{"compound": "Cd6SSe2Te3", "space_group": "Pm", "method": "Stillinger-Weber (force field)", "compression modulus [GPa]": 48}
{"compound": "F6OsRb", "space_group": "R-3m", "method": "DFT-PBEsol", "compression modulus [GPa]": 17}
{"compound": "AgCo4Ti3", "space_group": "P3m1", "method": "EAM (force field)", "compression modulus [GPa]": 138}
{"compound": "Ba2CdNRu", "space_group": "P4/mmm", "system": "keeping the Ba2RuZnN lattice", "method": "DFT (r2SCAN)", "compression modulus [GPa]": 66}
{"compound": "Ca3N3Nb", "space_group": "Cmcm", "method": "DFT-PBEsol", "compression modulus [GPa]": 86}
{"compound": "Cd3S2Te2Zn", "space_group": "P3m1", "method": "Stillinger-Weber (force field)", "compression modulus [GPa]": 54}
{"compound": "mercury(II) sulfide", "space_group": "R3m", "system": "keeping the CdS lattice", "method": "DFT-PBEsol", "compression modulus [GPa]": 68, "expt.": "unstrained HgS (phase not stated): bulk modulus 68.6 GPa"}
{"compound": "AlB2-type tungsten diboride", "space_group": "P6/mmm", "method": "DFT-PBEsol", "compression modulus [GPa]": 342, "expt.": "WB2 (P63/mmc): bulk modulus 349 GPa (powder, ultrasonic)"}
{"compound": "Ba4CdLi3Pd4Zn4", "space_group": "R3m", "method": "DFT (r2SCAN)", "compression modulus [GPa]": 39}
{"compound": "Ga2LaZn4", "space_group": "Cmmm", "system": "at 5 GPa", "method": "DFT (r2SCAN)", "compression modulus [GPa]": 104}
{"compound": "ordered YAs0.5P0.5", "space_group": "P4/mmm", "method": "SevenNet-0 (machine-learned potential)", "compression modulus [GPa]": 78}
{"compound": "Fe7Ni3", "space_group": "C2/m", "method": "EAM (force field)", "compression modulus [GPa]": 187}